Calculated properties

| compound | symmetry | system | measured | theory | remark | result |
|---|---|---|---|---|---|---|
| Ag2 Ba1 Sn1 Zn1 | Imm2, no. 44 | - | - | WC | doubtful: it includes the strain energy of another functional's geometry | formation energy from the elements -0.30 eV atom⁻¹ |
| ScTa3O9 | Pnma | - | - | LDA | doubtful: it includes the strain energy of another functional's geometry | formation energy from the elements -3.35 eV atom⁻¹ |
| ordered AlSe₀.₅S₀.₅ | P3̄m1, no. 164 | - | - | GW (G0W0@PBE) | - | computed energy band gap 2.20 eV |
| C₄H₈N₂O₂Se | P1̄, no. 2 | uniaxial strain ε = -3% along [010] | - | DSH | - | computed smallest direct gap 5.046 eV |
| Zr4PbSiN2 | P2/m | - | - | PBEsol | - | D_calc 7.880 g cm⁻³; mean nearest-neighbor separation 2.387 Å; cell parameter a 5.603 Å; cell length b 3.259 Å; unit cell dimension c 7.614 Å; cell angle beta (conventional cell) 107.8 degrees |
| Au3 Sn1 | I4/mmm, no. 139 | - | - | MACE-MPA-0 (machine-learned potential) | - | formation energy from the elements -0.05 eV atom⁻¹ |
| B1 Pd1 Pt1 | Pmn2₁, no. 31 | - | - | HSE06 | - | computed energy band gap 0.00 eV |
| L21 Co₂FeAl | - | +1.6% biaxial strain parallel to (110) | - | r2SCAN | - | avg. in-plane stress (+ = tension) 6.497 GPa |
| Al1 Ga4 Ir1 | I4/mcm, no. 140 | -3.6% biaxial strain parallel to (001) | - | r2SCAN | - | computed energy band gap 0.00 eV |
| ordered BaLaCuSe₁.₅S₁.₅ | Pm, no. 6 | - | - | PBEsol | - | hole effective mass (harmonic mean over directions) 1.340 mₑ |
| B2 RhAl | Pm-3m | -1.5% biaxial strain in the (001) plane | - | MACE-MPA-0 (machine-learned potential) | - | E_strain 6.211 meV/atom; avg. in-plane stress (+ = tension) -4.890 GPa |
| Rh1 Ti3 W2 | I4/mmm, no. 139 | ordered, space group I4/mmm, 67% unlike pairs | - | PET-MAD-S 1.6 (machine-learned potential) | - | formation energy from the elements -0.27 eV atom⁻¹ |
| ordered Nb₂WSi₁.₅Ge₀.₅ | Cm, no. 8 | - | - | r2SCAN | - | computed energy band gap 0.00 eV |
| Sc2Co3Sn2 | R3m | on the lattice of Ti2Co3Sn2 | - | r2SCAN | - | electronic DOS in a window of about ±0.2 eV centered on the Fermi energy 0.594 states/eV per atom |
| Hf2 S4 Se6 Sn3 | P3m1, no. 156 | -0.75% biaxial strain parallel to (0001) | - | r²SCAN+D3(BJ) | - | CBM effective mass 0.49 mₑ |
| Br6 Rb2 Ta1 | Fm3̄m, no. 225 | same cell size and shape as Cs₂TaBr₆ | - | WC | - | electronic DOS in a window of about ±0.2 eV centered on the Fermi energy 0.965 states/eV per atom; shear modulus (VRH average) 6.08 GPa; VRH-averaged elastic modulus E 15.16 GPa; stiffness matrix element C11 15.71 GPa; stiffness matrix element C12 7.08 GPa; stiffness matrix element C44 7.65 GPa |
| C12H8O4S4 | C2221 | +2.4% biaxial strain in the (001) plane, other dimensions held | - | r²SCAN+D3(BJ)-ATM | - | E_strain 1.793 meV/atom; avg. in-plane stress (+ = tension) 0.908 GPa |
| Ca1 Cr1 F6 | R3̄, no. 148 | - | volume = 14.54 Å³/atom (diffraction) | PBEsol | - | volume 15.2 Å³ per atom |
| Hg7O3Cl2 | Pbcm | +2% biaxial strain in the (001) plane | unstrained Hg7O3Cl2 (Pbcm): volume = 22.09 Å³/atom (diffraction) | r2SCAN | - | volume 22.9 Å³ per atom |
| Al1 Pd7 | Fm3̄m, no. 225 | - | - | r2SCAN | - | cell parameter a 7.779 Å; D_calc 10.89 g cm⁻³; mean nearest-neighbor separation 2.750 Å |
| F1 S1 Sm1 | P4/nmm, no. 129 | - | - | r2SCAN | doubtful: it includes the strain energy of another functional's geometry | formation energy from the elements -3.13 eV atom⁻¹ |
| In2Si2O7 | Fd-3m | +1% biaxial strain in the (001) plane | - | HSE06 | - | computed energy band gap 3.63 eV |
| Cs3 Se4 Ta1 | I4̄2m, no. 121 | - | - | MN15-L | doubtful | CBM effective mass 0.88 mₑ |
| P1 S1 Sc4 Se1 Te1 | P2/m, no. 10 | - | - | PET-OMAD-S (machine-learned potential) | - | formation energy from the elements -1.66 eV atom⁻¹ |
| CdMg7S5Se3 | P3m1 | - | - | r2SCAN | - | CBM effective mass 0.32 mₑ |
| Ag1 Cu2 Pb1 Se4 | I4̄2m, no. 121 | - | - | PBEsol | - | formation energy from the elements -0.15 eV atom⁻¹ |
| Al1 Cl6 Sb1 | C2/m, no. 12 | - | - | vdW-DF-C09 | - | computed energy band gap 2.85 eV |
| Se2 W1 | P6̄m2, no. 187 | +3% biaxial strain parallel to (0001) | - | PET-OMat-S+D3(BJ) (machine-learned potential) | - | E_strain 23.49 meV/atom; avg. in-plane stress (+ = tension) 5.887 GPa |
| Mg2 O6 Sb1 Y1 | R3, no. 146 | - | - | LDA | - | CBM effective mass 0.45 mₑ |
| Co2 Cu8 Pt1 | C2/m, no. 12 | - | - | MACE-MPA-0 (machine-learned potential) | - | K0 144 GPa |
| Bi1 Li1 O1 Se1 | P4/nmm, no. 129 | - | - | HSE06 | - | computed smallest direct gap 2.166 eV |
| L12-ordered CoPt₃ | - | - | volume = 14.06 Å³/atom (diffraction) | PBEsol | - | volume 14.0 Å³ per atom |